According to r2SCAN+U, ZnCoTe$_3$O$_8$ (space group C2, No. 5) has a number of electrons in occupied 3d states per Zn atom of 9.9, a DOS-weighted average of E − E$_{VBM}$ over occupied Zn 3d states of -4.61 eV, a number of electrons in occupied 3d states per Co atom of 7.2, a DOS-weighted average of E − E$_{VBM}$ over occupied Co 3d states of -2.35 eV, a number of electrons in occupied 5s states per Te atom of 1.4 and a DOS-weighted average of E − E$_{VBM}$ over occupied Te 5s states of -8.69 eV.
At the r2SCAN+rVV10 level, C14H13BrN2O2S (space group P-1) shows a volume of 10.3 Å³ per atom.
At the HSE06 level, NaCuMnSe$_2$ (space group P3m1, No. 156) shows a calculated energy band gap of 1.77 eV.
According to r2SCAN, La$_2$YAg (space group P4mm, No. 99) has a number of electrons outside the atoms per formula unit of 0.04.
According to r2SCAN, LaCuAgZn$_3$ (space group P$\bar{6}$m2, No. 187) has a density of electronic states at ε$_F$ of 0.49 per eV per atom.
At the r2SCAN level, PrGaTeO$_6$ (space group P$\bar{3}$1c, No. 163) shows an effective mass of electrons in the (001) plane of 0.47 m_0 and an electron mass parallel to the c-axis of 0.57 m_0.
At the r2SCAN+U level, Rb$_4$CuSi$_2$O$_7$ (space group P$\bar{1}$, No. 2) shows a net magnetization of 0.00 Bohr magnetons per atom.
As measured, KSc(SO4)2 (C2/m) has a density of 2.58 g/cm³ (monoclinic, KFe(SO4)2 type, X-ray density). At the r2SCAN level, KSc(SO4)2 (space group C2/m) shows an energy above the ground-state hull of 0.0 meV atom⁻¹, an E$_{coh}$ of 5.00 eV atom⁻¹ and a theoretical density of 2.58 g/cc.
According to r2SCAN, La$_4$B$_4$Cl$_5$ (space group C2/m, No. 12) has a reflectance at a wavelength of 450 nm of 22 %, a reflectance at a wavelength of 550 nm of 30 %, a reflectance at a wavelength of 633 nm of 21 % and a reflectance at a wavelength of 650 nm of 21 %.
According to r2SCAN, Ca$_5$Ga$_2$P$_6$ (space group Pbam, No. 55) has an average QTAIM charge of Ca of 1.43 e, an average QTAIM charge of Ga of 0.69 e and an average QTAIM charge of P of -1.42 e.
At the r2SCAN level, Y$_2$NiGa$_{12}$ (space group P4/nbm, No. 125) shows an yttrium electric field gradient (V$_{zz}$) of -0.79 ×10²¹ V/m², a η of the EFG at Y of 0.03, a nickel electric field gradient (V$_{zz}$) of -0.76 ×10²¹ V/m², a η of the EFG at Ni of 0.00, a magnitude of e²qQ/h at the Ni site of 2.97 MHz and a highest Ni NQR frequency of 1.48 MHz.
According to HSE06, Fe5O7F3 (space group Pmn21) has a size of the largest magnetic moment inside any iron atomic sphere of 3.92 μB and a size of the largest magnetic moment inside any oxygen atomic sphere of 0.15 μB.
According to r2SCAN, BaAg2SiSeS3 (space group P1) has a B/G of 2.35, a P-wave velocity V$_P$ of 3.71 km s⁻¹, a transverse speed of sound of 1.93 km s⁻¹, an average sound speed v$_{avg}$ of 2.16 km s⁻¹, a θ$_D$ of 223 K and a minimum lattice thermal conductivity κ$_{min}$ of 0.51 W/(m·K).
According to r2SCAN, KLi$_2$AsO$_4$ (space group I$\bar{4}$2m, No. 121) has a number of electrons in occupied 2p states per O atom of 5.1 and a DOS-weighted average of E − E$_{VBM}$ over occupied O 2p states of -1.57 eV.
According to r2SCAN, K$_6$P$_6$O$_{18}$·3H$_2$O (space group P2$_1$/m, No. 11) has an average QTAIM charge of K of 0.89 e, an average QTAIM charge of H of 0.61 e, an average QTAIM charge of P of 3.85 e and an average QTAIM charge of O of -1.53 e.
When Fe2O(PO4) (Pnma) is measured, the ordered moment is 4.22 μB (for Fe, the larger of two iron sites, at 12.1 K). According to r2SCAN+U, Fe$_2$O(PO$_4$) (space group C2/c, No. 15) has a largest local spin moment inside an integration sphere of 3.93 μB, a mean spin splitting ⟨ΔE$_s$⟩ of the filled bands (topmost 1 eV) of 0.192 eV, a splitting between spin-up and spin-down bands averaged over the bottom 1 eV of empty states of 0.23 eV and an energy difference E$_{non}$-AM − E$_{AM}$ between the most stable non-altermagnetic and altermagnetic orders of 27 meV per magnetic atom.
According to r2SCAN+U shifted to the HSE06 gap, CeIn$_2$GaI$_6$ (space group R3, No. 146) has a photon energy hν at the 1 per micron onset of direct absorption of 3.43 eV, a calculated optical absorption onset relative to E$_g$ of 0.43 eV, a photon energy hν at the 10 per micron onset of direct absorption of 4.38 eV, an optical absorption coefficient for vertical transitions at a wavelength of 589 nm of 0.00 per μm and an ideal solar cell efficiency η (thickness L = 0.5 μm, direct absorption) of 1.5 %.
According to r2SCAN shifted to the HSE06 gap, Na$_5$TlS$_4$ (space group P2$_1$/m, No. 11) has a calculated optical absorption onset relative to E$_g$ of 0.05 eV, a photon energy hν at the 10 per micron onset of direct absorption of 2.96 eV, an optical absorption coefficient for vertical transitions at a wavelength of 589 nm of 0.00 per μm and an ideal solar cell efficiency η (thickness L = 0.5 μm, direct absorption) of 14.0 %.
At the r2SCAN+U level, Li$_4$FeIrO$_6$ (space group C2, No. 5) shows a hole effective mass along the b axis of 3.0 m_0 and a m$_h$ at 2° to [100] of 4.6 m_0.
According to r2SCAN, Ti2Co3Ge2 (space group R3m) has a number of electrons in occupied 4p states per Ge atom of 3.3 and a Ge 4p-band center vs. E$_F$ (occupied states) of -3.86 eV.
At the r2SCAN level, Ti3Fe4As4 (space group Pm) shows a number of electrons in occupied 3d states per Ti atom of 3.0, a Ti 3d-band center vs. E$_F$ (occupied states) of -2.29 eV, a number of electrons in occupied 3d states per Fe atom of 6.8, a Fe 3d-band center vs. E$_F$ (occupied states) of -2.87 eV, a number of electrons in occupied 4s states per As atom of 1.6 and an As 4s-band center vs. E$_F$ (occupied states) of -12.27 eV.
According to r2SCAN, WCuAl$_2$ (space group Cmmm, No. 65) has a volume of 14.4 Å³ per atom.
According to r2SCAN, ScNi$_6$As$_4$ (space group P$\bar{6}$m2, No. 187) has a closest Ni–As contact distance of 2.28 Å and a closest Sc–As contact distance of 2.83 Å.
At the r2SCAN+rVV10 level, Ca3LaSb3 (space group P213) shows a lanthanum electric field gradient (V$_{zz}$) of -3.74 ×10²¹ V/m², a η of the EFG at La of 0.00, a magnitude of e²qQ/h at the La site of 18.6 MHz, a highest La NQR frequency of 3.99 MHz, an antimony electric field gradient (V$_{zz}$) of 7.18 ×10²¹ V/m² and a η of the EFG at Sb of 0.86.